Computed values

r²SCAN+U run on orthorhombic NaCrPO4 in No. 43 finished: largest atomic moment = 3.11 μB, magnetisation = 0.00 T, lead of parallel spins over the best other order = -1 meV per magnetic atom
DFT (r2SCAN) run on monoclinic U3Pd3Ga8 in No. 12 finished: largest atomic moment = 2.62 μB, magnetisation = 0.00 T, size of the spin polarisation at Fermi level = 0.0 %, lead of parallel spins over the best other order = -40 meV per magnetic atom
r²SCAN+U run on rhombohedral LuFeO3 in No. 161 finished: largest atomic moment = 3.91 μB, magnetisation = 0.00 T, lead of parallel spins over the best other order = -181 meV per magnetic atom; vs measured: LuFeO3 (P63cm): ordered moment = 2.84 μB (for Fe, 6 K, neutron diffraction); LuFeO3 (Pnma): saturation magnetisation = 0.0119 T (orthoferrite, weak net moment)
r²SCAN+U run on orthorhombic Sr2La2NiAlO8 in No. 65 finished: largest atomic moment = 0.93 μB, magnetisation = 0.00 T, lead of parallel spins over the best other order = -0.9 meV per magnetic atom